{"formula": "PdIn2", "sg": "Fm-3m", "xc": "DFT-PBEsol", "density of states N(E) averaged over approximately E_F ± 0.2 eV [states/eV per atom]": 0.374, "average electron speed at the Fermi level [10⁵ m/s]": 11.70, "G_VRH [GPa]": 27.42, "Young's modulus E in the Hill approximation [GPa]": 74.76, "C11 [GPa]": 125.0, "C12 [GPa]": 74.21}
{"formula": "Cs2LiAlCl6", "sg": "Fm-3m", "xc": "vdW-DF-cx", "calculated energy gap [eV]": 3.86}
{"formula": "ZnGa2SiN4", "sg": "I-42m", "case": "fixed ZnIn2SiN4 cell", "xc": "DFT-r2SCAN", "ε_s": 13.2}
{"formula": "Ca2ScSe3", "sg": "Immm", "xc": "rVV10", "remark": "without LO-TO splitting", "highest optical phonon frequency at Γ [cm^-1]": 231}
{"formula": "Cd5HgSe4Te2", "sg": "P3m1", "case": "+4.5% uniaxial strain along [11-20], other dimensions held", "xc": "DFT-PBEsol", "lowest zone-center optical phonon frequency (negative if imaginary) [cm^-1]": 18.45}
{"formula": "Ti4AlGe", "sg": "I422", "xc": "PET-OMAD-S (machine-learned potential)", "remark": "without LO-TO splitting", "highest optical phonon frequency at Γ [cm^-1]": 409}
{"formula": "Li2CrOBr5", "sg": "Cm", "xc": "DFT-PBEsol", "B_0 [GPa]": 14}
{"formula": "Ba2In2O5 (barium indate)", "sg": "C2/m", "xc": "EV93", "CBM effective mass [m0]": 0.35}
{"formula": "cinnabar-type mercury telluride", "case": "-2% equibiaxial strain in (11-20)", "measured": "unstrained HgTe (F-43m): volume = 33.70 Å³/atom (diffraction)", "xc": "DFT-r2SCAN", "volume [Å³ per atom]": 31.8}
{"formula": "Na2TlPO4", "sg": "I-42m", "xc": "BEEF-vdW", "calculated direct gap E_g,dir [eV]": 3.596}
{"formula": "Mn2FeRu", "sg": "Pmm2", "case": "at 4 GPa", "xc": "DFT-HSE06", "lowest zone-center optical phonon frequency (negative if imaginary) [cm^-1]": 88.61}
{"formula": "SiO2 (silica)", "sg": "C2221", "case": "at 4 GPa", "measured": "SiO2 (amorphous, silica glass) at ambient pressure: bulk modulus = 37 GPa", "xc": "DFT-r2SCAN", "B_0 [GPa]": 41}
{"formula": "Lu6NbO12", "sg": "R-3", "xc": "DFT-PBEsol", "remark": "without LO-TO splitting", "highest optical phonon frequency at Γ [cm^-1]": 743}
{"formula": "ZrWSi", "sg": "Fmmm", "xc": "DFT-r2SCAN", "density [g/cm3]": 10.30, "mean nearest-neighbor separation [Å]": 2.623, "a [Å]": 5.131, "b [Å]": 8.453, "c [Å]": 9.019, "average nearest-neighbor distance at the 15-coordinate Zr site [Å]": 3.038}
{"formula": "Rh5Ag", "sg": "P4/mmm", "case": "at 4 GPa", "xc": "DFT-HSE06", "volume [Å³ per atom]": 13.9}
{"formula": "ZrTaSeTe3", "sg": "P3m1", "case": "+0.5% equibiaxial strain in (0001)", "xc": "vdW-DF3-opt2", "density of states N(E) averaged over approximately E_F ± 0.2 eV [states/eV per atom]": 0.531, "total energy per atom referenced to zero strain [meV/atom]": 0.312, "avg. in-plane stress (+ = tension) [GPa]": 0.492}
{"formula": "rutile tin dioxide", "measured": "band gap = 3.8 eV (rutile, powder, UV-vis-NIR diffuse reflectance)", "xc": "GW (G0W0@PBEsol)", "calculated energy gap [eV]": 2.73}
{"formula": "SrMn2H6", "sg": "P6/mmm", "xc": "r2SCAN+SOC", "density of states N(E) averaged over approximately E_F ± 0.2 eV [states/eV per atom]": 0.202, "largest atomic spin magnetic moment [μB]": 3.585, "maximum on-site orbital magnetic moment (absolute value) [μB]": 0.012}
{"formula": "Zr4Te3Se", "sg": "C2", "xc": "PET-OMat-S (machine-learned potential)", "lowest zone-center optical phonon frequency (negative if imaginary) [cm^-1]": 88.73}
{"formula": "Al3BP3Sb", "sg": "P3m1", "xc": "DFT-r2SCAN", "remark": "without LO-TO splitting", "highest optical phonon frequency at Γ [cm^-1]": 569}
{"formula": "CoCu2In", "sg": "P4/mmm", "xc": "DFT-PBEsol", "remark": "doubtful: the average over energy may be far from the value at the Fermi level itself, and can even change the other way", "density of states N(E) averaged over approximately E_F ± 0.2 eV [states/eV per atom]": 0.441}
{"formula": "LiRuBr4", "sg": "I-4", "xc": "DFT-PBEsol", "C11 [GPa]": 10.81, "C12 [GPa]": 6.29, "C13 [GPa]": 9.36, "C33 [GPa]": 21.88, "C44 [GPa]": -4.82}
{"formula": "MgS", "sg": "P42/mnm", "case": "on the lattice of MgSe", "measured": "unstrained MgS (Fm-3m): refractive index = 2.268 (at 589 nm, 298 K)", "xc": "G0W0+BSE", "refractive index n at 589 nm with electron-hole interaction": 2.034}
{"formula": "HfZr2SiO8", "sg": "I-42m", "case": "at 10 GPa", "xc": "DFT-HSE06", "calculated direct gap E_g,dir [eV]": 6.301}